How well do first-principles methods describe 2H-WSe2 (P63/mmc)?

### Cohesive energy
| source | value | notes |
|---|---|---|
| r²SCAN+rVV10 | 5.21 eV/atom | calculated |
| r2SCAN | 4.95 eV/atom | calculated |
| measured | 5.13 eV per atom | heats of formation |

### Electron mobility at 300 K
| source | value | notes |
|---|---|---|
| PBEsol on HSE06 bands + SOC | 194.7 cm²/(V s) | calculated |
| measured | 100 cm²/(V s) | - |

### Band gap
| source | value | notes |
|---|---|---|
| GW (G0W0 from LDA) | 1.33 eV | calculated |
| LDA+SOC | 0.78 eV | calculated |
| LDA | 0.84 eV | calculated |
| r²SCAN with its own U and V, on the r²SCAN+rVV10 structure | 1.36 eV | calculated |
| mBJ+SOC | 1.16 eV | calculated |
| LC-ωPBE, on the r²SCAN+rVV10 structure | 5.43 eV | calculated |
| GW (G0W0 from HSE06) | 1.49 eV | calculated |
| PBE | 0.88 eV | calculated |
| HSE06 | 1.50 eV | calculated |
| GW (G0W0 from r²SCAN) | 1.41 eV | calculated |
| PBEsol | 0.95 eV | calculated |
| GW (G0W0 from PBE) | 1.28 eV | calculated |
| HSEsol | 1.43 eV | calculated |
| revPBE | 0.90 eV | calculated |
| measured | 1.16 eV | single crystal, indirect, photocurrent spectroscopy |
| measured | 1.2 eV | 2H, bulk, indirect |
| measured | 1.3 eV | 2H, time-resolved ARPES |